Calculated properties

Q: What does DFT (r2SCAN) give for bismuth replacing tin in HfSnS2Se2 (P3m1) (1 of 4 replaced) (remark: doubtful: the moment doesn't fit the electron count, so bands are partly filled on this k-mesh)?
A: The net spin magnetisation per cell is 0.556 μB and the maximum local spin moment is 0.050 μB.

Q: What does PBEsol+D3 give for an alpha-gallium(III) oxide(0001) slab (R-3c) (film thickness 6.7 Å) (remark: doubtful: it includes the strain energy of another functional's geometry)?
A: The E_surf is 1.6 J m⁻².

Task: estimate the PET-OMAD-S+D3(BJ) (machine-learned potential) result for a sheet of In2TeSe (R3m) (2 layers).
Answer: cleaving energy 0.5 J m⁻²

Q: What does DFT (PBE) give for Re substituting for W in WPt3 (I4/mmm) (20% Re)?
A: The lattice parameter a is 3.916 Å, the c is 8.064 Å, the mean dopant-site bond length (CN = 12) is 2.799 Å and the relative change in mean atomic volume is -0.311 %.

Task: estimate the revPBE result for a MgAg2La(110) slab (Fm-3m) (film thickness 10.1 Å) (remark: doubtful: it includes the strain energy of another functional's geometry).
Answer: E_surf 0.6 J m⁻²

Task: estimate the DFT (r2SCAN) result for a HfWO4(010) slab (Pmn21) (film thickness 9.8 Å).
Answer: E_surf 1.3 J m⁻²

Task: estimate the PW91 result for AlIn2N3 (Cmc21) (remark: doubtful: it includes the strain energy of another functional's geometry).
Answer: formation energy referenced to the P63mc phases of InN and AlN 15.30 meV/atom

Q: What does DFT (PBE) give for a neutral missing vanadium atom in ZrVSi (P4/nmm) (24-atom cell, chemical potentials of the pure elements)?
A: The defect formation energy is 2.9 eV.

Task: estimate the DFT (PBEsol) result for a (110)-oriented surface of Cu (copper) (film thickness 3.8 Å) (remark: doubtful).
Answer: D(E) averaged from about 0.2 eV below to about 0.2 eV above E_F 0.324 states/eV per atom

Task: estimate the DFT (PBEsol) result for FeAs4 (C2/c).
Answer: closest atom–atom distance 2.301 Å

Task: estimate the DFT (r2SCAN) result for a (0001) film of Fe3Co2 (about 8 Å thick ({111} on the underlying cubic axes), with Ni for the outermost Co).
Answer: net magnetization 2.3 Bohr magnetons per atom

Q: What does DFT (PBE) give for a Fe2CoPd(110) slab (P4/mmm) (film thickness 5.8 Å)?
A: The D(E) averaged from about 0.2 eV below to about 0.2 eV above E_F is 0.699 states/eV per atom and the maximum local spin moment is 3.007 μB.

Task: estimate the PBE+D3(BJ) result for a nanosheet of MoReS4 (C2/m) (1-layer slab).
Answer: work function 4.5 eV

Task: estimate the LAK result for a ScInAl2N4(11-20) slab (R-3m) (film thickness 4.6 Å).
Answer: work function 4.6 eV

Q: What does HSE06@PBE give for a nanosheet of 4H-gallium selenide (2-layer slab)?
A: The theoretical E_gap is 2.3 eV.
Experiment gives GaSe (P63mc) a band gap of 2.3 eV (film, 3 layers, 77 K, scanning tunnelling spectroscopy).

Task: estimate the DFT (PBEsol) result for a neutral Sn vacancy in GeSiCSn (P3m1) (36-atom cell).
Answer: D(E) averaged from about 0.4 eV below to about 0.4 eV above E_F 0.203 states/eV per atom